{"compound": "Tl3Al3P3Sb2As", "space_group": "P31m, No. 157", "method": "PBEsol", "cell volume per atom [Å3/atom]": 27.0}
{"compound": "In5GaPAs5", "space_group": "Cm", "method": "PBE", "cell volume per atom [Å3/atom]": 28.1}
{"compound": "TaVNb2Se10", "space_group": "Pm", "method": "PET-MAD-S 1.6 (machine-learned potential)", "cell volume per atom [Å3/atom]": 30.1}
{"compound": "zincblende BN", "experiment": "volume 5.91 Å³/atom (diffraction)", "method": "PBE", "cell volume per atom [Å3/atom]": 5.9}
{"compound": "B2 AgZn", "experiment": "volume 15.72 Å³/atom (diffraction)", "method": "PBEsol", "cell volume per atom [Å3/atom]": 15.1}
{"compound": "L12 AlNi3", "method": "PBE", "cell volume per atom [Å3/atom]": 11.3}
{"compound": "ordered Ta1.5Nb1.5PN2", "space_group": "P1, No. 1", "method": "PBE", "cell volume per atom [Å3/atom]": 12.7}
{"compound": "Ag3NbS4", "space_group": "P-43m, No. 215", "method": "PBE", "cell volume per atom [Å3/atom]": 27.9}
{"compound": "IrCu", "space_group": "R-3m", "method": "vdW-DF-cx", "cell volume per atom [Å3/atom]": 13.0}
{"compound": "CdHgS2", "space_group": "R3m", "method": "PET-MAD-S 1.6 (machine-learned potential)", "cell volume per atom [Å3/atom]": 25.8}
{"compound": "ordered Al0.25In0.75Se", "space_group": "P1, No. 1", "method": "r²SCAN+D4", "cell volume per atom [Å3/atom]": 27.0}
{"compound": "VSnH", "space_group": "P-6m2, No. 187", "method": "MACE-MPA-0 (machine-learned potential)", "remark": "doubtful: it relaxed to a cell whose proportions differ from the given one's by over 8%", "cell volume per atom [Å3/atom]": 13.0}